Calculated properties

formula & symmetry & system & theory & remark & result & expt. \\
\hline
ordered AgInI$_{0.5}$Cl$_{0.5}$Br & P4mm & - & LDA & - & conduction-band effective mass 0.45 m_0 & - \\
SrZrO3 & Pm-3m & on the lattice of SrTiO3 & PBE & - & mean nearest-neighbor separation 2.132 Å; average nearest-neighbor distance at the 6-coordinate Zr site 1.969 Å & - \\
beta-V2O5 & P21/m & - & PBE0+D3(BJ)-ATM & - & calculated energy band gap 3.63 eV & V2O5 (layered bulk V2O5, Pmmn): optical gap = 2.35 eV (optical measurement from earlier literature) \\
BaTiO3 & Amm2 & -1.5% biaxial strain in the (010) plane & LDA & - & conduction-band effective mass 0.63 m_0 & unstrained BaTiO3 (phase not stated): electron mass = 10 m_e (smallest effective mass, slightly oxygen-deficient) \\
AsGaPTl & Pmm2 & +1% uniaxial strain along [001] & PET-MAD-S 1.6 (machine-learned potential) & - & volume per atom 25.2 Å^3/atom & - \\
SnSi & Pmma & - & PBEsol & - & DOS within ~0.2 eV of E$_F$ 0.152 states/eV per atom & - \\
HgLi$_2$O$_6$Si$_2$ & R$\bar{3}$ & - & MACE-MPA-0 (machine-learned potential) & without LO-TO splitting & highest optical phonon frequency at Γ 1006 cm^-1 & - \\
HgZn4S5 & R3m & - & r²SCAN & - & calculated smallest valence-to-conduction band gap at the same k-point 1.246 eV & - \\
In3AlB2N6 & Cm & at 2.5 GPa & r²SCAN & - & conduction-band effective mass 0.24 m_0 & - \\
AsRuSb & Pmn2$_1$ & - & PET-OMat-S (machine-learned potential) & - & compression modulus 128 GPa & - \\
EuSiN2 & P3m1 & - & SevenNet-l3i5 (machine-learned potential) & - & volume per atom 14.1 Å^3/atom & - \\
ordered PbS$_{0.5}$Te$_{0.5}$ & Pm & - & MACE-MPA-0 (machine-learned potential) & - & volume per atom 33.3 Å^3/atom & - \\
zinc-blende AlAs & - & -4.5% biaxial strain in the (110) plane & HSE06@PBE & - & calculated smallest valence-to-conduction band gap at the same k-point 2.663 eV & unstrained AlAs (F-43m): smallest direct gap = 3.0 eV (approximate) \\
Hf2GeSiO8 & P3m1 & - & PBEsol & - & conduction-band effective mass 0.60 m_0 & - \\
Br$_2$CaH$_{12}$O$_6$ & P321 & +1% uniaxial strain along [0001], other dimensions held & PBEsol & - & low-frequency dielectric constant 7.8 & - \\
ordered Na$_{0.5}$Li$_{0.5}$NbO$_3$ & R3 & +2% uniaxial strain along [0001] & PBE & - & calculated energy band gap 3.22 eV & - \\
thiospinel Co$_2$NiS$_4$ & - & +3% uniaxial strain along [001], other dimensions held & PBEsol & - & DOS within ~0.4 eV of E$_F$ 0.558 states/eV per atom; ΔE vs. the undeformed cell 8.770 meV/atom; uniaxial tensile stress (negative in compression) 6.719 GPa & - \\
InVO3 & R3c & - & revPBE & - & DOS within ~0.2 eV of E$_F$ 0.603 states/eV per atom; spin polarization P close to the Fermi level 97.80 %; largest single-site spin moment (m$_{max}$) 1.772 μB & - \\
AlPd$_3$ & Pm$\bar{3}$m & - & WC & - & volume per atom 14.4 Å^3/atom & - \\
CdCl2-type Cl$_2$Ni & - & at 3 GPa & LDA & - & volume per atom 16.8 Å^3/atom & Cl2Ni (R-3m) at ambient pressure: volume = 20.31 Å³/atom (diffraction) \\
LaLuO$_6$Ti$_2$ & I$\bar{4}$2m & - & AM05 & - & DOS within ~0.2 eV of E$_F$ 0.581 states/eV per atom & - \\
4H-CSi & - & started as P63mc (form 1) & PBEsol & doubtful: it includes the strain energy of another functional's geometry & formation energy -0.27 eV atom⁻¹ & formation enthalpy = -66.6 kJ/mol (4H) \\
PtS$_4$Sn & P2/m & +0.5% biaxial strain in the (100) plane & PET-OMat-S+D3(BJ) (machine-learned potential) & - & volume per atom 19.9 Å^3/atom & - \\
MgO$_4$Sn$_3$ & - & 2D slab, +1.5% biaxial strain in its plane & RPBE+D3(BJ) & doubtful & VBM depth below vacuum 4.46 eV & - \\
4H-SZn & - & - & PBE & - & volume per atom 20.1 Å^3/atom & volume = 19.81 Å³/atom (4-layer polytype, diffraction) \\
cubic perovskite CaHfO$_3$ & - & at 3 GPa & PBE & - & volume per atom 13.8 Å^3/atom & - \\
w-BN & P6$_3$mc & -2% biaxial strain in the (10-10) plane & non-SCC DFTB (tight binding) & - & ΔE vs. the undeformed cell 12.40 meV/atom; average in-plane stress (tensile positive) -16.47 GPa & - \\
zinc-blende GaAs & F-43m & - & PBE & - & calculated smallest valence-to-conduction band gap at the same k-point 0.154 eV & band gap = 1.4 eV (cubic, 298 K) \\
GeNiPtSi & Pmn2$_1$ & -0.8% uniaxial strain along [001] & PBE & - & DOS within ~0.2 eV of E$_F$ 0.265 states/eV per atom & - \\
NbO$_2$ & P6$_3$/mmc & - & r²SCAN+D3(BJ)-ATM & - & DOS within ~0.2 eV of E$_F$ 0.726 states/eV per atom & - \\
NbSe$_2$ & - & 2D slab & PBE & - & electron work function 5.54 eV & - \\
ordered Si$_{0.5}$Ge$_{0.5}$ & Ama2 & -0.8% uniaxial strain along [100] & PET-MAD-S 1.6 (machine-learned potential) & - & ΔE vs. the undeformed cell 0.536 meV/atom; uniaxial tensile stress (negative in compression) -1.007 GPa & - \\